Simulation summary

Compound & Symmetry & System & Method & Computed E_gap [eV] & expt. \\
\hline
Ag3PS4 & Pmn2_1, #31 & +1.5% biaxial strain in the (001) plane, other dimensions held & vdW-DF3-opt1 & 0.9 & unstrained Ag3PS4 (Pmn21): band gap = 2.43 eV (powder, diffuse reflectance) \\